DFT results

- HgZn3Se4 (mercury zinc selenide) (space group P-43m): r2SCAN+rVV10 modulus of rigidity (G) 23 GPa, E 62 GPa
- MnNi6As (manganese nickel arsenide) (space group P4/mmm), transition: Curie: r2SCAN linear response, Monte Carlo TC (linear response) 912 K
- Sc3As2Se(010) surface (space group Immm): DFT-r2SCAN WF 3.40 eV
- ringwoodite (dimagnesium silicate): DFT-r2SCAN κL along a at room temperature (BTE, r2SCAN) 33.17 W m-1 K-1, phonon thermal conductivity along b at room temperature from r²SCAN Boltzmann transport calculations 33.17 W m-1 K-1, c-axis lattice thermal conductivity at room temperature from the Boltzmann transport equation with r2SCAN 33.17 W m-1 K-1, mean free path above which phonons carry half of the heat at room temperature (Boltzmann transport, r²SCAN) 60.9 nm, isotopically pure average lattice thermal conductivity at room temperature (r2SCAN, BTE) 34.43 W m-1 K-1, four-phonon (4ph) share of scattering among the phonons responsible for heat transport at room temperature from the Peierls–Boltzmann equation in r2SCAN 3.5 % [experimental value: Mg2SiO4 (forsterite, Pnma): thermal conductivity = 3 W/(m K) (ceramic, approximate typical value), thermal conductivity = 5.15 W/(m K) (295 K)]
- Sc3GaO6 (scandium gallium oxide) (space group Ia-3): r2SCAN with the gap of HSE06, with independent particles film k at 365 nm 0.00, thin-film refractive index (n) at λ = 365 nm 2.08
- Ca2GeS4 (space group Pnma): DFT-r2SCAN incompressibility 45 GPa
- Sc3SnN2 (scandium tin nitride) (space group P6_3/mmc), (10-12) facet: DFT-r2SCAN WF 3.17 eV
- Na3Zn2SbO6 (space group C2/m): DFT-HSE06 calculated Eg (direct) 4.13 eV, calculated density 5.18 g/cc, E_hull (compound itself excluded from the hull) -4 meV atom⁻¹
- Sn5Te6 (tin telluride) (space group C2/m), temperature: 300: Boltzmann equation in the hybrid HSE06 mean relative phonon linewidth at room temperature (BTE, HSE06) 4.77 %
- Zn5Al2S8 (space group I-4m2): DFT-HSE06 calculated bandgap 3.63 eV
- Bi2AsTe (space group R-3m): linear response in PBEsol, with spin-orbit coupling EPC constant λ calculated with SOC 0.87
- TiTa4Nb4 (space group I4/mmm): DFT-r2SCAN modulus of rigidity (G) 43 GPa, E 120 GPa
- Sc3AsTe3 (space group P2_1/m): Meep, on r2SCAN+rVV10 ER of the wire-grid polarizer (WGP) at 365 nm 23.2 dB, WGP transmittance at 365 nm 67 %
- MgZnNiTi3O9 (space group P3): r2SCAN+U calculated Eg (direct) 3.46 eV
- KLiGeF6 (space group P312): r2SCAN, static, by perturbation theory largest static nonlinear optical coefficient d for parallel polarisations 0.11 pm/V, static powder d_eff 0.0774 pm/V
- intermetallic Sc2MgIr3 (space group P-3m1): r2SCAN, intrinsic part, bands filled at 300 K spin Hall conductivity σSH from the r2SCAN meta-GGA -78 ħ/e S/cm, SHC for spin along the spin-current direction (r2SCAN) 23 ħ/e S/cm
- InP3O9 (space group Cc): DFT-HSE06 net spin moment 0.00 Bohr magnetons per atom
- HfO2 (space group Pca21): DFT-HSE06 calculated Eg (direct) 6.34 eV [experimental value: HfO2 (monoclinic, P21/c): smallest direct gap = 5.61 eV (powder, 300 K, diffuse reflectance)]
- SrCdZn2S4 (strontium cadmium zinc sulfide) (space group I-42m): DFT-r2SCAN high-frequency dielectric constant ε∞ (r2SCAN) 5.01
- VCrB4 (space group P6/mmm), (10-13) surface: DFT-r2SCAN WF 4.77 eV
- TaNb2B2 (tantalum niobium boride) (space group P4/mbm), (111) facet: DFT-r2SCAN WF 4.40 eV
- perovskite calcium zirconium sulfide: TASK excess of the minimum direct energy gap over Eg (DFT, TASK functional) 0.00 eV
- Y3WO7 (yttrium tungsten oxide) (space group Cmcm): r2SCAN+U+rVV10, with HSE06's ε∞ maximum phonon frequency ω_max at Γ (with NAC) 841 1/cm, total hyperbolic bandwidth 397 1/cm
- CuGaF6 (copper gallium fluoride) (space group R-3): r2SCAN+U volume 11.1 A^3/atom
- RaNb8O14 (radium niobium oxide) (space group Pbam): DFT-r2SCAN volume 12.6 A^3/atom
- copper cobaltite (space group I4_1/amd): Meep, on r2SCAN+U with the gap of HSE06 ER of the wire-grid polarizer (WGP) at 248 nm 24.9 dB, WGP transmittance at 248 nm 37 %
- Ca3Ag2Zn2P4 (calcium silver zinc phosphide) (space group P-3m1): DFT-r2SCAN (remark: without scattering by electrons) κL along a at room temperature (BTE, r2SCAN) 2.57 W m-1 K-1, phonon thermal conductivity along b at room temperature from r²SCAN Boltzmann transport calculations 2.57 W m-1 K-1, c-axis lattice thermal conductivity at room temperature from the Boltzmann transport equation with r2SCAN 1.45 W m-1 K-1, isotopically pure average lattice thermal conductivity at room temperature (r2SCAN, BTE) 2.22 W m-1 K-1, largest eigenvalue of κ_lat (r2SCAN, phonon BTE, T = 300 K) 2.57 W m-1 K-1
- D023-ZrGa3 (space group I4/mmm), (114) surface: r2SCAN+rVV10 surface energy γ 1.37 J/m²
- Zr4N3 (zirconium nitride) (space group C2/m): DFT-r2SCAN width of the energy window where the principal components of Re ε differ in sign 0.00 eV, chroma √(a*² + b*²) 2, CIE L* 82, CIELAB a* -1, b* value 1, lowest plasma energy Ep over electric-field directions 3.35 eV
- Sc6Sb5S (space group C2/m): linear response in r2SCAN electron-phonon coupling constant 0.16
- beta-disilver telluride: r2SCAN+rVV10 calculated density 8.45 g/cc, E_hull (compound itself excluded from the hull) -46 meV atom⁻¹, atomisation energy per atom 3.03 eV/atom, N(EF) 0.01 per eV per atom [experimental value: density = 8.405 g/cm³ (hessite, X-ray density), cohesive energy = 2.82 eV per atom (heats of formation)]
- AgCd2InS4 (silver cadmium indium sulfide) (space group Cm): r2SCAN+rVV10 maximum M2 (longitudinal acoustic mode) 11.54 10⁻¹⁵ s³/kg, largest Brillouin scattering figure of merit n⁷p²/ρv 202 10⁻⁹ m² s/kg, orientation-averaged dn/dp -1.76 10⁻³ per GPa, max. stress optical coefficient (SOC) 47.19 per TPa